{"compound": "Hf2GeTe2", "space_group": "R-3m", "method": "DFT (PBEsol)", "resistivity ρ at 300 K [μΩ-cm]": 20.9}
{"compound": "Li4Si", "space_group": "P-3m1, No. 164", "method": "DFT (r2SCAN)", "magnetization M [μB per atom]": 0.00}
{"compound": "Ni3MnO4", "space_group": "Pmmm", "method": "r²SCAN+U", "cell volume per atom [A^3/atom]": 9.6}
{"compound": "RbCdSbTe3", "space_group": "Cmc21, No. 36", "method": "r²SCAN+rVV10", "minimum optical vibrational frequency [1/cm]": -20, "max. Gamma-point phonon frequency (incl. LO/TO splitting) [1/cm]": 170}
{"compound": "In2ZrSi3O9", "space_group": "P63/m, No. 176", "method": "DFT (r2SCAN)", "calculated direct band gap [eV]": 2.83}
{"compound": "epsilon-iron oxyhydroxide", "method": "a learned potential, quasi-harmonic to first order, on a structure that the potential relaxed and DFT didn't", "αL (directional avg., 300 K, ML potential) [10⁻⁶/K]": 8.9, "linear thermal expansivity α averaged over 300–1000 K with a machine-learned force field [10⁻⁶/K]": 11.3, "mean Grüneisen constant at room temperature using a machine-learned force field": 1.32, "constant-volume temperature derivative of pressure at room temperature from a machine-learned force field [MPa/K]": 4.04, "lattice thermal expansion coefficient (1/a)(da/dT) at room temperature with an ML potential [10⁻⁶/K]": 6.6, "linear thermal expansivity parallel to b at room temperature (machine-learned force field) [10⁻⁶/K]": 14.0, "expt.": "linear thermal expansion coefficient = 8.7 10⁻⁶/K (give or take 2.3, at 300 K, by x-ray diffraction under pressure), linear thermal expansion coefficient = 8.67 10⁻⁶/K (300 K, synchrotron X-ray diffraction)"}
{"compound": "BaPtIn2", "space_group": "Cmcm", "method": "DFT (PBE)", "ΔHf [eV per atom]": -0.65}
{"compound": "CaSn2As2", "space_group": "P-3m1, No. 164", "method": "hybrid DFT (HSE06)", "ρ [g/cm3]": 5.10, "energy relative to the most stable decomposition products [meV per atom]": 28}
{"compound": "Na4BaBi2", "space_group": "R-3m, No. 166", "method": "DFT (r2SCAN)", "ρ [g/cm3]": 4.63, "energy relative to the most stable decomposition products [meV per atom]": 13, "atomization energy per atom [eV per atom]": 2.25}
{"compound": "BaCd2", "space_group": "Imma, No. 74", "method": "DFT (r2SCAN)", "ρ [g/cm3]": 6.30, "energy relative to the most stable decomposition products [meV per atom]": -43, "atomization energy per atom [eV per atom]": 1.77, "DOS at EF [per eV per atom]": 0.61}
{"compound": "Ta2O3BrCl3", "space_group": "C2/m, No. 12", "method": "hybrid DFT (HSE06)", "calculated bandgap [eV]": 3.57}
{"compound": "AgScF6", "space_group": "P-1", "method": "r²SCAN+rVV10", "calculated bandgap [eV]": 0.50}
{"compound": "Tc2O7 (technetium heptoxide)", "space_group": "Pbca, No. 61", "method": "DFT (r2SCAN)", "calculated bandgap [eV]": 3.15}
{"compound": "RbBiCl2F2", "space_group": "Cmcm, No. 63", "method": "r²SCAN+rVV10", "magnetization M [μB per atom]": 0.00}
{"compound": "CsBa4Nb3O12", "space_group": "R-3m, No. 166", "method": "DFT (r2SCAN)", "cell volume per atom [A^3/atom]": 18.4}
{"compound": "NaSb2O2Cl3", "space_group": "C2/m", "method": "r²SCAN+rVV10", "magnetization M [μB per atom]": 0.00}